Simulation summary

Compound; Symmetry; System; Method; Remark; Result; experiment
TiMo₂SiC₄; #156; P3m1 order with 10% unlike pairs; r2SCAN meta-GGA; -; "density 5.343 g/cm³; mean distance to the nearest neighbour 1.960 Å; lattice constant a 3.211 Å; lattice constant c 21.99 Å"; -
rutile GeO2; P42/mnm; +3% biaxial strain in the (001) plane, other dimensions held; r2SCAN meta-GGA; -; "energy relative to the unstrained cell 22.64 meV/atom; mean in-plane stress, positive in tension 12.33 GPa"; -
Au₂CuIn; #123; +2% biaxial strain in the (001) plane; GGA-PBE; -; "lattice constant a 4.304 Å; lattice constant c 3.820 Å; density 13.43 g/cm³; mean distance to the nearest neighbour 2.877 Å; shortest distance from Cu to its first shell of neighbours 2.877 Å; longest distance from Cu to its first shell of neighbours 3.044 Å"; -
fluorite-type nickel disilicide; -; -; r2SCAN meta-GGA; -; volume 13.1 Å³/atom; volume = 13.17 Å³/atom (diffraction)
Cs4SnPCl3; P-6m2; -; PET-MAD-S 1.6 (machine-learned potential); without LO-TO splitting; top optical phonon 382 cm-1; -
In₅GaAs₂P₄; #1; -1% uniaxial strain along [010]; GGA-PBEsol; -; volume 25.2 Å³/atom; -
PdNi₃Si₂; #164; at 6 GPa; MACE-MPA-0 (machine-learned potential); -; volume 11.5 Å³/atom; -
RuCuAl₆; #187; -; PET-OMat-S (machine-learned potential); -; "shear modulus (Hill average) 27.06 GPa; Young's modulus (Hill average) 75.14 GPa; elastic constant C11 158.2 GPa; elastic constant C12 136.3 GPa; elastic constant C13 52.47 GPa; elastic constant C33 214.8 GPa"; -
Ho₄Ni₃Al₁₆; #123; -; GGA-PBE; -; volume 17.6 Å³/atom; -
MoVS₄; #187; -; r2SCAN meta-GGA; -; calculated band gap 0.00 eV; -
Al8Te2Se3S3; Cm; -2.25% biaxial strain in the (100) plane; r2SCAN+D3(BJ); -; calculated band gap 1.19 eV; -
CdZn5S5Se; P3m1; -2% biaxial strain in the (11-20) plane; PBE+D3; -; "energy relative to the unstrained cell 6.243 meV/atom; mean in-plane stress, positive in tension -2.233 GPa"; -
Sr₃Ru₂CoO₉; #2; -; PBE+U; -; energy of formation -2.24 eV/atom; -
AlRh; C2/m; -; GGA-PBE; -; "density 7.718 g/cm³; mean distance to the nearest neighbour 2.574 Å; lattice constant a 9.219 Å; lattice constant b 2.907 Å; lattice constant c 4.314 Å; β of the conventional cell 104.8 °"; AlRh (Pm-3m): density = 8.1 g/cm³ (X-ray)
MgY₂Te₄; #187; -; PET-OMat-S (machine-learned potential); -; volume 40.8 Å³/atom; -
TiAl; P-6m2; -; GGA-PBEsol; without LO-TO splitting; top optical phonon 344 cm-1; -
ScAg₂; #139; +0.5% uniaxial strain along [110]; PET-OMat-S (machine-learned potential); -; lowest optical phonon at the zone centre (negative if imaginary) 116.0 cm⁻¹; -
TaNb₂N₃; #8; -; GGA-PBE; -; "shear modulus (Hill average) 238.8 GPa; Young's modulus (Hill average) 573.9 GPa; Poisson's ratio (Hill average) 0.202; longitudinal speed of sound in a polycrystal 7.862 km/s; transverse speed of sound in a polycrystal 4.807 km/s"; -
Zr₂NbMo₂C₅; #139; -; GGA-PBE; -; density of states within about 0.2 eV of the Fermi level 0.403 states/eV per atom; -
Si₂N₂O (disilicon dinitride oxide); #36; +3% biaxial strain in the (001) plane; r2SCAN meta-GGA; without LO-TO splitting; top optical phonon 1014 cm-1; -
BaAl₂HfO₆; #123; -; LAK; -; mean electron mass 0.62 m_e; -
YScN2; P-4m2; -; GGA-PBEsol; -; "density 4.214 g/cm³; mean distance to the nearest neighbour 2.151 Å; lattice constant a 3.580 Å; lattice constant c 4.976 Å; mean distance from the Sc site to its 4 nearest neighbours 2.121 Å"; -
K₃As (tripotassium arsenide); #225; -; GGA-PBEsol; -; lowest optical phonon at the zone centre (negative if imaginary) 65.86 cm⁻¹; -
ordered Ta₀.₅Nb₀.₅N; #38; -; GGA-PBEsol; -; density of states within about 0.4 eV of the Fermi level 0.094 states/eV per atom; -